Q: What does SevenNet-l3i5 (machine-learned potential) give for tetragonal Mo1 Zr8 (I4/mmm, tetragonal) (remark: doubtful: it relaxed to a cell whose proportions differ from the given one's by over 8%; without LO-TO splitting)?
A: The highest-frequency Γ mode without LO–TO splitting is 181 1/cm.

Task: estimate the SevenNet-0 (machine-learned potential) result for tetragonal Cs1 Rb3 S2 (P-4m2, tetragonal).
Answer: lowest zone-center optical phonon frequency (negative if imaginary) 27.50 1/cm

Task: estimate the DFT-PBEsol result for rhombohedral Mn1 Pt1 Te1 (R3m, rhombohedral) (under uniaxial strain of -1% in the [1-100] direction).
Answer: average volume per atom 20.2 Å^3/atom

Task: estimate the PBEsol+SOC result for tetragonal Co1 Pd7 Si2 (I4/mmm, tetragonal).
Answer: magnetic moment 0.25 Bohr magnetons per atom

Task: estimate the AM05 result for monoclinic Pd1 Si4 Ti2 Zr1 (Pm, monoclinic) (+0.8% biaxial strain parallel to (010)).
Answer: DOS within ~0.2 eV of E_F 0.464 states/eV per atom

Task: estimate the DFT (LDA) result for tetragonal Fe6 In2 N1 (P4/mmm, tetragonal).
Answer: magnetic moment 1.05 Bohr magnetons per atom

Task: estimate the DFT-r2SCAN result for trigonal Ir7 Ni2 Rh1 (P3m1, trigonal) (under uniaxial strain of +3% in the [0001] direction).
Answer: applied uniaxial stress (σ > 0 for tension) 11.02 GPa

Task: estimate the DFT (LDA) result for monoclinic La1 Lu3 O9 Y2 (Cm, monoclinic) (remark: doubtful: it includes the strain energy of another functional's geometry).
Answer: formation energy per atom -3.81 eV atom⁻¹

Q: What does DFT-PBEsol give for rhombohedral Co1 F6 Mn1 (R-3, rhombohedral) (remark: not the ground state)?
A: The G_VRH is 34.82 GPa, the Hill Young's modulus E_H is 75.04 GPa, the elastic constant C11 is 66.45 GPa, the elastic constant C12 is -15.97 GPa, the elastic constant C13 is 26.67 GPa and the elastic constant C33 is 98.44 GPa.

Q: What does DFT-PBEsol give for cubic Au1 Cd1 Sn1 (F-43m, cubic)?
A: The power reflection coefficient at 589 nm is 65.37 %, the optical constant n at 589 nm is 3.863, the optical extinction coefficient at a wavelength of 589 nm is 4.579, the optical constant n at 193 nm is 0.695 and the optical extinction coefficient at a wavelength of 193 nm is 1.662.

Task: estimate the MACE-MPA-0 (machine-learned potential) result for orthorhombic Al5 Co4 Ru1 (Cmmm, orthorhombic) (-1.6% biaxial strain parallel to (001)).
Answer: average volume per atom 11.8 Å^3/atom

Task: estimate the DFT-PBEsol result for monoclinic Al4 Mn3 Ni1 (C2/m, monoclinic).
Answer: average volume per atom 12.2 Å^3/atom

Q: What does r2SCAN+rVV10 give for WReS2Se2 (P-6m2)?
A: The calculated E_gap is 0.00 eV.

Q: What does vdW-DF-cx give for trigonal Nb2 Se1 Te5 Zr1 (P3m1, trigonal) (+1.2% biaxial strain parallel to (0001))?
A: The calculated E_gap is 0.00 eV.

Q: What does revTPSS give for rhombohedral Al3 B1 N4 (R3m, rhombohedral)?
A: The effective mass of electrons is 0.38 m₀.

Q: What does WC give for Sc2PdCu (P4/mmm)?
A: The average volume per atom is 17.1 Å^3/atom.

Q: What does PET-OMAD-S (machine-learned potential) give for tetragonal Rh8 Ru1 (I4/mmm, tetragonal) (-1% biaxial strain parallel to (001))?
A: The elastic strain energy is 4.372 meV/atom and the average in-plane normal stress (+ tensile, − compressive) is -5.320 GPa.

Task: estimate the DFT-PBEsol result for LuGaSn2 (P4/nmm).
Answer: DOS within ~0.2 eV of E_F 0.414 states/eV per atom

Task: estimate the DFT-r2SCAN result for tetragonal Cr8 Ru1 (I4/mmm, tetragonal) (+1.5% biaxial strain parallel to (001)).
Answer: ε_zz (z normal to the (001) plane) -0.935 %

Q: What does DFT-PBEsol give for cubic Ag (Im-3m, cubic) (at a pressure of 2 GPa)?
A: The calculated E_gap is 0.00 eV.
When Ag (Fm-3m) at ambient pressure is measured, the band gap is 0 eV (a metal, no gap).

Task: estimate the DFT-PBEsol result for rhombohedral Pd3 Rh2 (R-3m, rhombohedral) (under uniaxial strain of -0.8% in the [1-100] direction).
Answer: average volume per atom 14.1 Å^3/atom

Q: What does TPSS give for orthorhombic Al2 O5 Pb2 (Immm, orthorhombic) (remark: doubtful: it includes the strain energy of another functional's geometry)?
A: The formation energy per atom is -1.82 eV atom⁻¹.

Task: estimate the DFT-r2SCAN result for orthorhombic B2 Fe1 Os2 Zr1 (Cmmm, orthorhombic) (120° spiral spin structure).
Answer: DOS within ~0.4 eV of E_F 0.433 states/eV per atom and largest single-site spin moment (m_max) 2.013 μB

Task: estimate the rigid-ion Morse (force field) result for tetragonal O10 Sr4 Zr3 (I4/mmm, tetragonal).
Answer: lowest zone-center optical phonon frequency (negative if imaginary) 54.40 1/cm